Calculated properties

crystal, space group, system, theory, remark, result
Ag₂BeSiTe₄, I-42m, -, G0W0 with spin-orbit coupling, -, theoretical bandgap energy 0.84 eV
LiBa3Zn4ScSi4TeO20, C2, -, "a hybrid's calculation of manganese's light (HSE06 ΔSCF on r2SCAN+U's structure, scaled to measurement)", -, photon energy of Mn(II) emission 2.086 eV
Ti₂Ge₃Si, C222₁, -, r2SCAN, -, mean formation energy of a set of vacancies 1.81 eV
Hf4BN2, R-3m, -, r2SCAN, -, shear modulus 134 GPa; tensile modulus 329 GPa
LiAg₃Au₃, P6₃/m, -, r2SCAN, -, calculated density 12.88 g/cc; decomposition energy ΔEd (compound minus competing phases) 15 meV atom⁻¹; cohesive energy of the solid 3.12 eV/atom; density of states at the Fermi level 0.27 per eV per atom
ThHg₂, P6₃/mmc, -, r2SCAN, -, shear modulus 38 GPa; tensile modulus 100 GPa
Y₃Te₄, Pbam, -, r2SCAN+rVV10, -, calculated density 5.51 g/cc; decomposition energy ΔEd (compound minus competing phases) 25 meV atom⁻¹; cohesive energy of the solid 4.95 eV/atom; density of states at the Fermi level 0.26 per eV per atom
tetragonal WB, -, Zr at infinite dilution, r2SCAN, -, zirconium heat of solution -1.36 eV; heat of solution of zirconium at its solubility limit 0.76 eV; lattice volume change per dissolved zirconium atom 4.4 Å^3
CoNi₆Al(112) slab, P4/mmm, -, r2SCAN, -, specific surface energy 2.14 J/m2
Gd₃As₂Te, P-3m1, -, r2SCAN+rVV10, -, shear modulus 49 GPa; tensile modulus 121 GPa
Be₇PbSn₈As₁₆, I-4, -, r2SCANh, -, calculated density 5.40 g/cc; decomposition energy ΔEd (compound minus competing phases) 71 meV atom⁻¹
orthorhombic CuSe₂(101) slab, -, -, r2SCAN, "on (101), C next to Cu, H to Cu and Se", "CH₄ dissociation barrier starting from the gas-phase molecule at the r2SCAN level 2.03 eV; ΔE‡_diss(CH₄*, r²SCAN) 2.10 eV; r²SCAN transition state energy for dissociative chemisorption of CH₄ 2.03 eV"
corundum-type In₂S₃(0001) slab, -, -, "HSE06, as a correction to r2SCAN+rVV10", -, HSE06 ionisation potential (IP) 7.33 eV; electron affinity (EA) from the HSE06 hybrid functional 5.85 eV
ZnBeTe₂, P-4m2, -, HSE06, -, theoretical bandgap energy 2.56 eV
Zn₂CoTeO₆(100) slab, C2/c, -, r2SCAN+U, -, energy of adsorption Ead of H bound to an anion 0.23 eV
Cd2Ge2As3P, C2, -, QSGW with the vertex, -, vertex-corrected QSGW band gap 0.80 eV; lowest direct QP bandgap (QSGW incl. vertex correction) 0.80 eV